Calculated properties

compound & space group & case & method & remark & result & expt. \\
\hline
Mg$_{19}$C$_{2}$N$_{8}$TeS$_{2}$ & P6$_{3}$/mmc, No. 194 & - & r2SCAN & - & net moment 0.0 μB/atom & - \\
Ta$_{2}$MoN$_{5}$ & Pma2, No. 28 & - & r2SCAN & - & density 8.71 g/cm³; energy above competing phases 94 meV/atom; cohesive energy 6.61 eV/atom & - \\
Hf$_{2}$Ta$_{2}$HgSi & F222, No. 22 & - & r2SCAN & - & energy of formation -0.2 eV/atom & - \\
copper manganite & P$\bar{1}$, No. 2 & - & r2SCAN+U & - & theoretical least direct gap 1.48 eV & - \\
Rb$_{3}$SeS$_{2}$ & P$\bar{6}$2m, No. 189 & - & derived from G₀W₀@HSE06 & - & widening of HSE06's gap by G0W0 1.59 eV & - \\
ZrMo$_{2}$O$_{5}$ & P1, No. 1 & - & r2SCAN & - & energy of formation -2.5 eV/atom & - \\
MgTi$_{3}$O$_{4}$ & C2/m, No. 12 & - & r2SCAN+U & - & density 4.46 g/cm³; energy above competing phases 81 meV/atom & - \\
YRhTiO5 & Pbam & - & PET-MAD, harmonic, on a structure that the potential relaxed and DFT didn't & - & lowest optical phonon at Γ (negative if imaginary) by a learned potential 73 cm⁻¹; highest phonon at Γ without the LO shift by a learned potential 882 cm⁻¹; lowest phonon among the waves that double the cell (negative if imaginary) by a learned potential 61 cm⁻¹; most imaginary phonon (negative, or 0 if there is none) by a learned potential 0 cm⁻¹; top of the phonon spectrum by a learned potential 886 cm⁻¹; mean phonon frequency by a learned potential 371 cm⁻¹ & - \\
Ga$_{3}$VO$_{6}$ & Pna2$_{1}$, No. 33 & - & r2SCAN+U & - & volume 10 Å³/atom & - \\
manganese disulfide & P$\bar{3}$m1, No. 164 & - & r2SCAN+rVV10 & - & volume 18 Å³/atom & MnS2 (Pa-3): volume = 18.76 Å³/atom (diffraction) \\
K$_{42}$Ag$_{10}$MnTe$_{27}$ & C2, No. 5 & - & r2SCAN & - & energy of formation -1.0 eV/atom & - \\
WSb$_{2}$Se$_{5}$ & P3, No. 143 & - & r2SCAN+rVV10 & - & theoretical band gap 0.5 eV & - \\
Ag$_{2}$CdGeO$_{4}$ & P2/c, No. 13 & - & r2SCAN & - & density 7.21 g/cm³; energy above competing phases 5 meV/atom; cohesive energy 3.84 eV/atom & - \\
barium chloride & R$\bar{3}$m, No. 166 & - & a fit to the RPA's screening (on r2SCAN's bands) & - & inverse range of the screening 1.18 Å⁻¹ & - \\
BiPd$_{2}$ZrS$_{6}$ & P2/m, No. 10 & - & r2SCAN+rVV10 & - & largest atomic moment 0.66 μB; magnetisation 0.01 T; size of the spin polarisation at Fermi level 4 %; lead of parallel spins over the best other order -8 meV per magnetic atom & - \\
ZnAu3GaSe4 & P4/nmm & - & r2SCAN+rVV10 & - & volume 23 Å³/atom & - \\
Mn2NiSi3 & P212121 & - & r2SCAN & - & density 6.11 g/cm³; cohesive energy 4.54 eV/atom; states at Fermi level 0.357 per eV per atom & - \\
Co$_{2}$GaF$_{7}$ & P$\bar{1}$, No. 2 & - & r2SCAN+U & the magnetic order is undecided & largest atomic moment 2.64 μB; magnetisation 0.30 T; lead of parallel spins over the best other order -6 meV per magnetic atom & - \\
Nb₃MnC & P4/nmm, No. 129 & double counting: fixed, kelvin: 600 & r2SCAN+DMFT at 600 K with a fixed double counting & - & magnetic ions' share of the states at the poorer edge of the gap by DMFT, taken as 0 if there is no gap or a wide band sets it 0.00 % & - \\
CdCr$_{2}$SeS$_{3}$ & Imm2, No. 44 & (0 0 1)-oriented surface & r2SCAN & - & surface energy 0.8 J/m2 & - \\
K$_{3}$Si$_{3}$N$_{5}$ & P$\bar{1}$, No. 2 & - & derived from DFT (r2SCAN) & - & band gap of the r2SCAN run from which G0W0 starts 2.79 eV & - \\
TiV4NiGa2 & P-4m2 & - & r2SCAN & - & net moment 0.0 μB/atom & - \\
Fe6AlSi & P4/mmm & (111) surface & r2SCAN & - & work function 4.3 eV & - \\
4H-niobium diselenide & P$\bar{6}$m2, No. 187 & - & r2SCAN+rVV10 & - & density 6.20 g/cm³; energy above competing phases -47 meV/atom; cohesive energy 5.07 eV/atom; states at Fermi level 0.34 per eV per atom & density = 6.28 g/cm³ (layered hexagonal) \\
ZrNb2O7 & Cm & - & r2SCAN+rVV10 & - & energy of formation -3.1 eV/atom & - \\
Bi$_{2}$SiS$_{5}$ & P$\bar{1}$, No. 2 & - & r2SCAN+rVV10 & - & energy of formation -0.6 eV/atom & - \\
Cs$_{2}$HgS$_{2}$ & C2/m, No. 12 & - & r2SCAN+rVV10 & - & shear modulus 5 GPa; Young's modulus 14 GPa & - \\
CrSn$_{2}$O$_{6}$ & P2$_{1}$/c, No. 14 & - & r2SCAN+U+rVV10 & - & density 6.40 g/cm³; energy above competing phases 54 meV/atom & - \\
RhAu$_{3}$Sb$_{2}$ & P2$_{1}$/c, No. 14 & - & r2SCAN+rVV10 & - & net moment 0.0 μB/atom & - \\
ScInSe3 & R-3m & - & r2SCAN+rVV10 & - & theoretical band gap 0.0 eV & - \\
NaLa$_{2}$Ta$_{3}$O$_{11}$ & Pn$\bar{3}$, No. 201 & - & r2SCAN & - & volume 13 Å³/atom & - \\
Ga$_{2}$GeSb & Amm2, No. 38 & - & r2SCAN+rVV10 & - & volume 24 Å³/atom & - \\